DFT results

Q: What does r2SCAN give for As2 B1 Cs3 [C2/c, monoclinic]?
A: The ΔH_f is -0.54 eV per atom.

Q: What does HSE06 give for CsCaAcTe₃ (cesium calcium actinium telluride) [Cmcm, orthorhombic]?
A: The calculated band gap E_g is 2.60 eV.

Q: What does r²SCAN+U give for CoWO₄·H₂O [C2/m, monoclinic]?
A: The average volume per atom is 11.2 Å³/atom.

Task: estimate the r²SCAN+U result for Ba₄FeO₅ (barium iron oxide) [Pmmm, orthorhombic].
Answer: mass per unit volume 5.96 g cm⁻³ and decomposition energy (negative if stable) 32 meV atom⁻¹

Q: What does r²SCAN+rVV10 give for NiHf₂Te₄ (nickel hafnium telluride) [Cm, monoclinic]?
A: The magnetic moment is 0.00 μB/atom.

Q: What does r²SCAN+rVV10 give for Br4 O4 Pb1 U2 [C2/m, monoclinic]?
A: The ΔH_f is -2.41 eV per atom.

Q: What does r2SCAN give for ScVN₂ (scandium vanadium nitride) [R-3m, rhombohedral]?
A: The max. atomic moment is 1.18 μB, the saturation magnetisation μ_0M_s is 0.00 T and the min(E_non-FM) − E_FM is -111 meV per magnetic atom.

Task: estimate the r2SCAN result for KHP2O6 [C2].
Answer: ΔH_f -2.17 eV per atom

Task: estimate the r2SCAN result for Ag1 P2 S6 V1 [P2/c, monoclinic].
Answer: average volume per atom 21.6 Å³/atom
When Ag1 P2 S6 V1 (P2/c) is measured, the volume is 20.47 Å³/atom (diffraction).

Q: What does r²SCAN+U give for RbCrF₃ (rubidium chromium fluoride) [P3₁21, trigonal]?
A: The magnetic moment is 0.80 μB/atom.

Task: estimate the r²SCAN+rVV10 result for Ba2 Ge1 Sb1 Zn1 [Pbcm, orthorhombic].
Answer: mass per unit volume 5.32 g cm⁻³, decomposition energy (negative if stable) 124 meV atom⁻¹, cohesive energy of the solid 3.36 eV per atom and N(E_F) 0.53 per eV per atom

Task: estimate the r2SCAN result for intermetallic GdPt₂ [Pnma, orthorhombic].
Answer: average volume per atom 20.0 Å³/atom
As measured, GdPt2 (Fd-3m) has a volume of 18.54 Å³/atom (diffraction).